First-principles data

According to HSE06, MgNZr₃ (space group Pm3̄m) (remark: doubtful: it includes the strain energy of another functional's geometry) has a formation energy from the elements of -0.77 eV/atom.

At the PBEsol level, ZrNbTi2Si4 (space group Pm) shows an atomic volume of 15.4 Å3/atom.

At the PBEsol level, CuPd₅ (space group P4/mmm) shows an average DOS within approximately ±0.2 eV of the Fermi level of 1.778 states/eV per atom.

In experiments on NaNO2 (Imm2) at ambient pressure, the optical gap is 3.14 eV (293.15 K, optical absorption edge). At the HSE06@PBE level, NaNO2 (space group Imm2) (at 2.5 GPa) shows a computed energy gap of 4.29 eV.

According to PBEsol, Al₂O₈PSb (space group Cmmm) has a computed energy gap of 1.93 eV.

According to LDA, PdSi₂Ta₂ (space group Immm) has a formation energy from the elements of -0.62 eV/atom.

According to r2SCAN, AlAs₃In₃P (space group R3m) (-3% uniaxial strain along [1-100]) has an atomic volume of 26.0 Å3/atom.

According to PBEsol, A-type Gd₂O₃ (-1.2% biaxial strain in the (10-10) plane) has a largest on-site spin moment of 6.838 Bohr magnetons, an energy difference ΔE with respect to the unstrained lattice of 1.769 meV/atom and a ⟨σ_∥⟩ (tension positive) of -1.700 GPa.

According to PBE0, Ga4Al2As5Sb (space group P3m1) has a computed energy gap of 1.43 eV.

At the MACE-MPA-0 (machine-learned potential) level, C₅MoSi₄ (space group P3m1) shows a bulk modulus of 192 GPa.

At the MACE-MPA-0 (machine-learned potential) level, Ag₁₀AuPt (space group Fmmm) (-1.5% biaxial strain in the (100) plane) (remark: without LO-TO splitting) shows a top zone-centre optical mode of 156 cm-1.

At the Stillinger-Weber (force field) level, CdHgSeTe₃Zn₂ (space group Cm) shows a bulk modulus of 51 GPa.

At the rev-vdW-DF2 level, Pt₂S₃Te (space group P3m1) shows a lowest optical-branch frequency at the BZ center (negative for an imaginary mode) of 34.97 cm-1.

Experiment gives S2Sn (P-3m1) a band gap of 2.21 eV (single crystal, grown by chemical vapor transport). At the HSE06+D3(BJ) level, S₂Sn (space group Fd3̄m) shows a computed energy gap of 2.03 eV.

According to GAM, VRh (space group Cmmm) (+1.6% uniaxial strain along [001]) has an average DOS within approximately ±0.2 eV of the Fermi level of 1.052 states/eV per atom, a Fermi-surface average of v_F of 2.190 10⁵ m/s, an energy difference ΔE with respect to the unstrained lattice of 3.108 meV/atom and a σ_uniaxial (tensile > 0) of 4.757 GPa.

At the HSE06+BSE level, AcO₆ScTe (space group P312) (+1% uniaxial strain along [0001]) shows a refractive index at 589 nm including excitonic effects of 2.010.

At the HSE06 level, Pt₃Re (space group I4/mmm) (remark: without LO-TO splitting) shows a top zone-centre optical mode of 196 cm-1.

At the MACE-MPA-0 (machine-learned potential) level, CaO₂Sr (space group I4₁/amd) (+3% uniaxial strain along [110]) shows an atomic volume of 16.1 Å3/atom.

At the r2SCAN+D3(BJ) level, Br₆MgSn (space group R3̄) (-3% biaxial strain in the (0001) plane) shows an energy difference ΔE with respect to the unstrained lattice of 8.927 meV/atom and a ⟨σ_∥⟩ (tension positive) of -1.855 GPa.

At the r2SCAN level, HgMgS₄Zn₂ (space group P3m1) shows a hole conductivity effective mass (directional harmonic mean) of 0.529 mₑ.

At the optB88-vdW level, CdCl₆CsTl (space group P312) shows an electron effective mass of 0.98 mₑ.

At the MACE-MPA-0 (machine-learned potential) level, Al₅As₂Ga₂Sb₅ (space group R3m) shows an atomic volume of 27.9 Å3/atom.

According to r2SCAN+D3(BJ), Br₂CdI₂Pb (space group C2/m) (+3.38% shear strain between [010] and [001]) (remark: without LO-TO splitting) has a top zone-centre optical mode of 136 cm-1.

At the PBEsol level, AlBrHgSe (space group Cm) (remark: without LO-TO splitting) shows a top zone-centre optical mode of 494 cm-1.